W2SSe3 (C2/m, no. 12) (+1% (100) biaxial strain) was studied in r²SCAN+D3(BJ), where its lattice parameter a equals 26.35 Å, its b-axis length equals 3.299 Å, its unit cell dimension c equals 5.709 Å, its density equals 8.714 g cm⁻³, its mean nearest-neighbor separation equals 2.473 Å and its shortest bond length from Se to its first coordination sphere equals 2.531 Å.
CsCl-type RbCl (-2.4% (110) biaxial strain) was studied in RPBE, where its energy difference ΔE with respect to the unstrained lattice equals 2.741 meV atom⁻¹ and its average in-plane stress (tensile positive) equals -0.546 GPa.
VWHfC2 (R3m, no. 160) was studied in DFT (LDA), where its density of states N(E) averaged over approximately EF ± 0.2 eV equals 0.324 states/eV per atom.
Rb2Au2Hf2PN3 (Fmm2) was studied in PET-OMAD-S (machine-learned potential) (remark: without LO-TO splitting), where its top zone-centre optical mode equals 785 cm⁻¹.
Within PBE+D3(BJ), GaInS2 (P-6m2, no. 187) is found to have an electron band mass of 0.17 m_0.
Within GW (G0W0@PBE), K2ClBr (R-3m) is found to have a theoretical direct band gap of 7.203 eV.
GeSb2Se4 (I-4m2, no. 119) (under 4.5 GPa pressure) was studied in PW91 (remark: doubtful: the gap is so narrow that the bands may be crossed or inverted), where its theoretical direct band gap equals 0.182 eV.
Within DFT-PBE, GeSiO4 (P21) (+1.5% biaxial strain in the (001) plane, other dimensions held) (remark: doubtful) is found to have a reciprocal of the direction-averaged inverse hole effective mass of 2.507 m_0.
Li2BiSbO6 (R3) (+1.6% biaxial strain in the (0001) plane, other dimensions held) was studied in DFT-PBEsol (remark: doubtful), where its reciprocal of the direction-averaged inverse hole effective mass equals 3.697 m_0.
Within DFT-PBEsol, GaIn4P5 (Imm2, no. 44) (+1.5% [001] uniaxial strain) is found to have a lattice parameter a of 4.070 Å, a b-axis length of 20.38 Å, a unit cell dimension c of 5.877 Å, a density of 4.661 g cm⁻³, a mean nearest-neighbor separation of 2.473 Å and a shortest bond length from In to its first coordination sphere of 2.532 Å.
AlInO3 (P63/mmc, no. 194) (-0.75% (0001) biaxial strain) was studied in DFT-r2SCAN, where its lattice parameter a equals 3.229 Å, its unit cell dimension c equals 11.96 Å, its density equals 5.837 g cm⁻³, its mean nearest-neighbor separation equals 1.933 Å, its shortest bond length from O to its first coordination sphere equals 1.864 Å and its longest O bond length in the first coordination shell equals 1.884 Å.
Within DFT-PBEsol, Ga4Fe6Li (R-3m, no. 166) is found to have a formation energy per atom of -0.2 eV/atom.
Within rSCAN, D023-ZrGa3 (I4/mmm) is found to have a density of states N(E) averaged over approximately EF ± 0.2 eV of 0.216 states/eV per atom.
Sn2Au3Co3 (P-6m2, no. 187) (-1.5% (0001) biaxial strain) was studied in DFT-PBEsol, where its lattice parameter a equals 5.708 Å, its unit cell dimension c equals 4.359 Å, its density equals 13.57 g cm⁻³, its mean nearest-neighbor separation equals 2.713 Å, its shortest bond length from Sn to its first coordination sphere equals 2.685 Å and its longest Sn bond length in the first coordination shell equals 2.855 Å.
Zr4C3N (Pm-3m) was studied in MACE-MPA-0 (machine-learned potential), where its V/N equals 13 A^3/atom.
Ru2MnGe (Fm-3m, no. 225) was studied in DFT-PBEsol (remark: not the ground state), where its V/N equals 13 A^3/atom.
2H-SiGe (+1% (0001) biaxial strain) was studied in Tersoff (force field), where its V/N equals 22 A^3/atom.
Within DFT-PBEsol, InHf3N4 (Pm-3m, no. 221) is found to have a V/N of 12 A^3/atom.
beta-GaSe (+1.6% (0001) biaxial strain, out-of-plane dimension fixed) was studied in HSEsol, where its theoretical bandgap equals 1.3 eV. In the lab, unstrained GaSe (hexagonal, P63/mmc) shows a band gap of 2.09 eV.
HfTi7Si8 (Pm) (-3% biaxial strain in the (001) plane) was studied in rev-vdW-DF2, where its density of states N(E) averaged over approximately EF ± 0.4 eV equals 0.405 states/eV per atom.
TaN (P63/mmc) was studied in DFT (LDA), where its V/N equals 10 A^3/atom. When it is measured, the volume is 9.89 Å³/atom (diffraction).
Bi2Al4O9 (Pbam) (+2.25% shear strain between [001] and [010]) was studied in DFT-PBEsol, where its mean nearest-neighbor separation equals 1.857 Å, its shortest bond length from O to its first coordination sphere equals 1.746 Å and its longest O bond length in the first coordination shell equals 2.166 Å.
Within PET-MAD-S 1.6 (machine-learned potential), forsterite (Mg2SiO4) (Pnma, no. 62) (+1.5% [100] uniaxial strain) is found to have a V/N of 10 A^3/atom. Experiment gives unstrained Mg2SiO4 (Pnma) a volume of 10.33 Å³/atom (298 K, diffraction).
CrMo2Hf3N6 (P3m1, no. 156) (-1% [11-20] uniaxial strain) was studied in SevenNet-l3i5 (machine-learned potential) (remark: not the ground state), where its energy difference ΔE with respect to the unstrained lattice equals 0.887 meV atom⁻¹ and its uniaxial stress (+ tensile, − compressive) equals -2.650 GPa.